Calculated properties

rVV10 gives monoclinic NbF2Cl2 in P2/c (at a pressure of 4.5 GPa) (remark: without LO-TO splitting) a highest-frequency Γ mode without LO–TO splitting of 517 cm-1. PBEsol predicts that cubic TaZrMn4 in F-43m (keeping the HfZrMn4 lattice) (remark: without LO-TO splitting) has a highest-frequency Γ mode without LO–TO splitting of 325 cm-1. r2SCAN gives trigonal ordered Cd0.875Hg0.125Se in P3m1 (remark: without LO-TO splitting) a highest-frequency Γ mode without LO–TO splitting of 200 cm-1. CHGNet 0.3.0 (machine-learned potential) gives tetragonal Sr2Mn2OTe2F2 in I4/mmm (under uniaxial strain of -1% in the [110] direction) (remark: without LO-TO splitting) a highest-frequency Γ mode without LO–TO splitting of 324 cm-1. SevenNet-l3i5 (machine-learned potential) gives monoclinic Rh3AgGa2 in P2/m (remark: without LO-TO splitting) a highest-frequency Γ mode without LO–TO splitting of 237 cm-1. PBEsol predicts that CdZn2O3 in P63mc (remark: without LO-TO splitting) has a highest-frequency Γ mode without LO–TO splitting of 559 cm-1. rVV10 predicts that monoclinic HgSbP in Cm (remark: doubtful: it relaxed to a cell whose proportions differ from the given one's by over 8%; without LO-TO splitting) has a highest-frequency Γ mode without LO–TO splitting of 326 cm-1. PET-OMat-S (machine-learned potential) predicts that orthorhombic NbRu7 in Cmm2 (remark: without LO-TO splitting) has a highest-frequency Γ mode without LO–TO splitting of 231 cm-1. PBEsol predicts that Mg4STe3 in Amm2 (remark: without LO-TO splitting) has a highest-frequency Γ mode without LO–TO splitting of 304 cm-1. PET-OMat-S (machine-learned potential) gives tetragonal YNi2Al in P4/mmm (remark: without LO-TO splitting) a highest-frequency Γ mode without LO–TO splitting of 282 cm-1. MACE-MPA-0 (machine-learned potential) predicts that monoclinic ordered SrGe2Te2.5S0.5 in C2/m (remark: without LO-TO splitting) has a highest-frequency Γ mode without LO–TO splitting of 258 cm-1. r2SCAN+D3(BJ) predicts that monoclinic diantimony trioxide in P2_1/c (-2.4% (010) biaxial strain) (remark: doubtful: it relaxed to a cell whose proportions differ from the given one's by over 8%; without LO-TO splitting) has a highest-frequency Γ mode without LO–TO splitting of 700 cm-1. As measured, unstrained Sb2O3 (Pccn) has a highest zone-centre phonon of 683 cm⁻¹ (by Raman scattering). PBEsol predicts that monoclinic Ni2NbPO7 in Cm (remark: not the ground state; without LO-TO splitting) has a highest-frequency Γ mode without LO–TO splitting of 1067 cm-1. r2SCAN+D3(BJ) gives trigonal In5GaSe3S3 in P3m1 ((0001) plane strained biaxially by +2.25%, remaining dimensions unchanged) (remark: without LO-TO splitting) a highest-frequency Γ mode without LO–TO splitting of 273 cm-1. HSE06 gives monoclinic silver difluoride in P2_1/c (+1% (001) biaxial strain) (remark: without LO-TO splitting) a highest-frequency Γ mode without LO–TO splitting of 476 cm-1. HSE06 gives HgZnTe2 in I-42d (at 4.5 GPa) (remark: without LO-TO splitting) a highest-frequency Γ mode without LO–TO splitting of 208 cm-1. rVV10 gives TiMoS2Te2 in P3m1 (+3% shear strain between [11-20] and [0001]) (remark: without LO-TO splitting) a highest-frequency Γ mode without LO–TO splitting of 374 cm-1. PBEsol gives AgC2N3 in Pnma (remark: without LO-TO splitting) a highest-frequency Γ mode without LO–TO splitting of 2337 cm-1. HISS gives rhombohedral Ca2Cu3Si in R-3m (remark: without LO-TO splitting) a highest-frequency Γ mode without LO–TO splitting of 253 cm-1. HSE06 predicts that trigonal TlMgRhI6 in P312 (remark: without LO-TO splitting) has a highest-frequency Γ mode without LO–TO splitting of 219 cm-1. HSE06 predicts that NaMgLa2 in Pmm2 (remark: without LO-TO splitting) has a highest-frequency Γ mode without LO–TO splitting of 163 cm-1. r2SCAN gives rhombohedral ordered LiMg0.5Zn0.5N in R3m (strained +4.5% in shear between [11-20] and [1-100]) (remark: without LO-TO splitting) a highest-frequency Γ mode without LO–TO splitting of 570 cm-1. optPBE-vdW predicts that orthorhombic ZrSe5 in Cmcm (under uniaxial strain of -0.8% in the [001] direction) (remark: without LO-TO splitting) has a highest-frequency Γ mode without LO–TO splitting of 289 cm-1. r2SCAN gives trigonal La2Cu in P-3m1 (remark: without LO-TO splitting) a highest-frequency Γ mode without LO–TO splitting of 132 cm-1.